* monoclinic AsOF in No. 9, ε<sub>biax</sub> = +3% in the (100) plane, all other strains zero: rVV10 calculated smallest direct gap 3.928 eV
* Zr2Ru3IrSi2Ge in Amm2: r2SCAN meta-GGA density of states within about 0.2 eV of the Fermi level 0.470 states/eV per atom
* double perovskite Sr2AlTaO6 in Fm-3m, +1.5% biaxial strain in the (110) plane, other dimensions held: DFT (PBEsol) median energy of the optical transitions 8.439 eV, energy relative to the unstrained cell 6.626 meV/atom, mean in-plane stress, positive in tension 6.172 GPa
* trigonal In<sub>6</sub>Te<sub>2</sub>Se<sub>3</sub>S in No. 156: r²SCAN+D3(BJ) (remark: without LO-TO splitting) highest zone-center phonon 247 cm-1
* monoclinic ordered NiGe<sub>0.5</sub>Si<sub>0.5</sub> in No. 11: WC volume 12.6 Å³/atom
* Zr2I4BrCl in Pm: rev-vdW-DF2 volume 35.2 Å³/atom
* orthorhombic FeCo<sub>2</sub>Rh in No. 25: v2-sregTM (remark: not the ground state) calculated band gap 0.00 eV
* monoclinic SrMg<sub>5</sub>Se<sub>6</sub> in No. 12: HSE06 hybrid DFT density 4.287 g/cm³, mean distance to the nearest neighbour 2.690 Å, lattice constant a 6.868 Å, lattice constant b 11.92 Å, lattice constant c 6.857 Å, β of the conventional cell 109.5 °
* orthorhombic ZnGaNO in No. 29, uniaxially strained by +3% along [100]: r2SCAN meta-GGA hole mass (harmonic mean over directions) 0.467 m_e, energy relative to the unstrained cell 7.018 meV/atom, uniaxial stress, positive in tension 6.503 GPa
* tetragonal UAsTe in No. 129, +4.5% equibiaxial strain in (001): MS0 density of states within about 0.2 eV of the Fermi level 1.021 states/eV per atom, spin polarisation near the Fermi level 81.21 %, largest spin moment on one atom 2.347 μB, energy relative to the unstrained cell 33.63 meV/atom, mean in-plane stress, positive in tension 4.842 GPa [measured: unstrained UAsTe (I4/mmm): ordered moment 1.59 μB (for U, 4.2 K, neutron powder diffraction)]
* Cu2HgSnS4 in I-42m, at 4 GPa: DFT-LDA volume 19.4 Å³/atom
* tetragonal ordered Sn<sub>0.5</sub>Si<sub>0.5</sub>P in No. 122: HSE06 hybrid DFT (remark: doubtful: it includes the strain energy of another functional's geometry) formation energy 0.08 eV/atom